Ti3Pt3Ge2Pb [I-4m2] was studied in TASK, where its hole effective mass mh* harmonically averaged over directions equals 0.540 mₑ.
Within r²SCAN, Mg2BeP2 [P3m1] is found to have a hole effective mass mh* harmonically averaged over directions of 0.451 mₑ.
SrTiIrGa [F-43m] was studied in r²SCAN, where its hole effective mass mh* harmonically averaged over directions equals 0.484 mₑ, its modulus of rigidity (Hill average) equals 8.40 GPa, its Young's modulus E in the Hill approximation equals 24.60 GPa, its C11 equals 165.0 GPa and its C12 equals 90.74 GPa.
Within MS0, Rb2LiIrO6 [Fm-3m] (remark: doubtful) is found to have a hole effective mass mh* harmonically averaged over directions of 2.723 mₑ.
CaGeTe2 [P4/mmm] was studied in r²SCAN, where its hole effective mass mh* harmonically averaged over directions equals 0.086 mₑ.
SrY2O4 [Fd-3m] was studied in GAM, where its hole effective mass mh* harmonically averaged over directions equals 1.631 mₑ, its modulus of rigidity (Hill average) equals 42.42 GPa, its Young's modulus E in the Hill approximation equals 112.1 GPa, its C11 equals 142.0 GPa, its C12 equals 85.34 GPa and its C44 equals 55.63 GPa. Experiment gives SrY2O4 (Pnma) a shear modulus of 64 GPa (polycrystal, 99% dense, ultrasonic pulse-echo). Experiment gives SrY2O4 (orthorhombic, Pnma) a Young's modulus of 162 GPa.
NaTlSe2 [R3m] was studied in r²SCAN-L (remark: doubtful: the gap is so narrow that the bands may be inverted), where its hole effective mass mh* harmonically averaged over directions equals 0.656 mₑ.
ordered Sr0.8Ba0.2S [I4/mmm] was studied in SOGGA11, where its hole effective mass mh* harmonically averaged over directions equals 0.583 mₑ.
Within r²SCAN+rVV10, BaY2O4 [Cmcm] (remark: doubtful) is found to have a hole effective mass mh* harmonically averaged over directions of 2.538 mₑ.
Within r²SCAN, CsBiF4 [P4/mmm] is found to have a hole effective mass mh* harmonically averaged over directions of 3.716 mₑ.
PbCdSTe [R3m] was studied in r²SCAN, where its hole effective mass mh* harmonically averaged over directions equals 0.521 mₑ, its modulus of rigidity (Hill average) equals 9.03 GPa, its Young's modulus E in the Hill approximation equals 24.28 GPa, its C11 equals 62.23 GPa and its C12 equals 47.62 GPa.
Within rMGGAC, MgY2SiN4 [I-42m] is found to have a hole effective mass mh* harmonically averaged over directions of 1.689 mₑ.